Calculations on tetragonal LaFeIrSi₂ [No. 119] with MACE-MPA-0 (machine-learned potential) yield a C44 of 83.72 GPa, a Hill-averaged Poisson ratio of 0.249, an aggregate compressional wave velocity VP of 5.269 km/s, a transverse acoustic velocity vT in polycrystalline form of 3.047 km/s and a Debye temperature from elastic wave velocities of 391.3 K.
Calculations on Ti₂AlC MAX phase with PET-OMat-S (machine-learned potential) yield a C44 of 103.7 GPa, a Hill-averaged Poisson ratio of 0.176, an aggregate compressional wave velocity VP of 8.417 km/s, a transverse acoustic velocity vT in polycrystalline form of 5.277 km/s and a Debye temperature from elastic wave velocities of 717.8 K. Measurements on Ti2AlC (P63/mmc) find a Poisson's ratio of 0.169 (300 K, resonant ultrasound spectroscopy), a longitudinal speed of sound of 8.525 km/s (polycrystal, ultrasonic speeds of sound), a transverse speed of sound of 5.3 km/s (by ultrasonic pulse echo, on a polycrystal) and a Debye temperature of 732 K (211 MAX phase, from elastic constants).
Calculations on RhRu6Pt [P-6m2] (on the lattice of RhCo6Pt) with PET-OMat-S (machine-learned potential) yield a C44 of 219.3 GPa, a Hill-averaged Poisson ratio of 0.315, an aggregate compressional wave velocity VP of 7.917 km/s, a transverse acoustic velocity vT in polycrystalline form of 4.112 km/s and a Debye temperature from elastic wave velocities of 599.6 K.
Calculations on Cd2ZnSe2Te [I-4m2] with SevenNet-0 (machine-learned potential) yield a C44 of 17.89 GPa, a Hill-averaged Poisson ratio of 0.357, an aggregate compressional wave velocity VP of 3.409 km/s, a transverse acoustic velocity vT in polycrystalline form of 1.608 km/s and a Debye temperature from elastic wave velocities of 174.2 K.
Calculations on tetragonal W₅TiNi₂ [No. 115] with PET-OMat-S (machine-learned potential) yield a C44 of 69.53 GPa, a Hill-averaged Poisson ratio of 0.322, an aggregate compressional wave velocity VP of 5.016 km/s, a transverse acoustic velocity vT in polycrystalline form of 2.569 km/s and a Debye temperature from elastic wave velocities of 348.5 K.
With PET-MAD-S 1.6 (machine-learned potential), we obtain for trigonal TiVMo₂N₄ [No. 156] a C44 of 232.6 GPa, a Hill-averaged Poisson ratio of 0.243, an aggregate compressional wave velocity VP of 8.427 km/s, a transverse acoustic velocity vT in polycrystalline form of 4.910 km/s and a Debye temperature from elastic wave velocities of 762.6 K.
With PET-OMat-S (machine-learned potential), we obtain for InSiP [R3m] a C44 of 33.31 GPa, a Hill-averaged Poisson ratio of 0.258, an empirically predicted hardness HV of 5.645 GPa, an aggregate compressional wave velocity VP of 5.377 km/s, a transverse acoustic velocity vT in polycrystalline form of 3.070 km/s and a Debye temperature from elastic wave velocities of 350.9 K.
With r2SCAN, we obtain for trigonal GaAl₂Bi₃ [No. 156] (on the lattice of GaAl2Sb3) a C44 of 22.49 GPa, a Hill-averaged Poisson ratio of 0.326, an aggregate compressional wave velocity VP of 3.736 km/s, a transverse acoustic velocity vT in polycrystalline form of 1.898 km/s and a Debye temperature from elastic wave velocities of 205.4 K.
With MACE-MPA-0 (machine-learned potential), we obtain for rhombohedral Cd₃HgS₂Te₂ [No. 160] a C44 of 11.80 GPa, a Hill-averaged Poisson ratio of 0.347, an aggregate compressional wave velocity VP of 3.181 km/s, a transverse acoustic velocity vT in polycrystalline form of 1.540 km/s and a Debye temperature from elastic wave velocities of 163.3 K.
Calculations on tetragonal SrPdPb₃ [No. 107] with PBEsol yield a C44 of 3.26 GPa and a Hill-averaged Poisson ratio of 0.451.
With PBEsol, we obtain for hexagonal Mg₂CdBN₃ [No. 194] a C44 of 17.39 GPa, a Hill-averaged Poisson ratio of 0.385, an aggregate compressional wave velocity VP of 6.120 km/s, a transverse acoustic velocity vT in polycrystalline form of 2.645 km/s and a Debye temperature from elastic wave velocities of 372.3 K.
Calculations on delafossite ScCuO2 [R-3m] with SevenNet-0 (machine-learned potential) yield a C44 of 22.75 GPa, a Hill-averaged Poisson ratio of 0.352, an aggregate compressional wave velocity VP of 6.479 km/s, a transverse acoustic velocity vT in polycrystalline form of 3.096 km/s and a Debye temperature from elastic wave velocities of 440.3 K.
With SevenNet-0 (machine-learned potential), we obtain for BaCaBiBr [R-3m] (on the lattice of BaCaSbBr) a C44 of 14.29 GPa, a Hill-averaged Poisson ratio of 0.385, an aggregate compressional wave velocity VP of 2.954 km/s, a transverse acoustic velocity vT in polycrystalline form of 1.280 km/s and a Debye temperature from elastic wave velocities of 126.6 K.
With PET-OMat-S (machine-learned potential), we obtain for tetragonal W₅V₂ [No. 139] a C44 of 79.48 GPa, a Hill-averaged Poisson ratio of 0.331, an aggregate compressional wave velocity VP of 4.986 km/s, a transverse acoustic velocity vT in polycrystalline form of 2.506 km/s and a Debye temperature from elastic wave velocities of 336.1 K.
Calculations on Sr2Cu2CdO2Se2 [I4/mmm] (on the lattice of Sr2Cu2ZnO2Se2) with MACE-MPA-0 (machine-learned potential) yield a C44 of 0.32 GPa, a Hill-averaged Poisson ratio of 0.416, an aggregate compressional wave velocity VP of 4.107 km/s, a transverse acoustic velocity vT in polycrystalline form of 1.554 km/s and a Debye temperature from elastic wave velocities of 202.9 K.
With PBEsol, we obtain for LiZrIrSi [F-43m] a C44 of 102.1 GPa, a Hill-averaged Poisson ratio of 0.299, an aggregate compressional wave velocity VP of 5.535 km/s, a transverse acoustic velocity vT in polycrystalline form of 2.961 km/s and a Debye temperature from elastic wave velocities of 403.4 K.